WC gives SrPdCu4 (F-43m) a volume of 15 Å³/atom.

DFT-PBEsol predicts that CoRhRu2 (#10) has a volume of 13 Å³/atom.

SevenNet-0 (machine-learned potential) predicts that F6PdRu (#148) (ε_biax = +1% in the (0001) plane) has a volume of 14 Å³/atom.

r²SCAN+SOC gives Cd4CuPt (#123) a volume of 21 Å³/atom.

DFT-PBEsol predicts that In3NP2 (#156) has a volume of 22 Å³/atom.

HSE12 gives AlFe2Zr2 (#71) (+3% [100] uniaxial strain) a volume of 16 Å³/atom.

MS1 predicts that ordered Cs0.75Rb0.25I (#65) has a volume of 59 Å³/atom.

r²SCAN+SOC gives AgNb8 (#139) a volume of 18 Å³/atom.

DFT-r2SCAN gives N3Ti2Zr4 (#8) a volume of 15 Å³/atom.

DFT-PBEsol gives Si2SO3 (C2) a volume of 17 Å³/atom.

DFT-r2SCAN predicts that YNiSi (P63/mmc) has a volume of 18 Å³/atom.

WC gives GaHK (#166) a volume of 21 Å³/atom.

MACE-MPA-0 (machine-learned potential) predicts that InNbO4 (Cmcm) has a volume of 16 Å³/atom. When InNbO4 (P2/c) is measured, the volume is 11.96 Å³/atom (diffraction).

DFT-PBEsol gives Ag2F4InK (#6) a volume of 16 Å³/atom.

r²SCAN+D3(BJ) gives SrCa3SiGeO8 (C2) a volume of 14 Å³/atom.

DFT-PBEsol gives Al2GaP3 (#156) (at 0.5 gigapascals) a volume of 20 Å³/atom.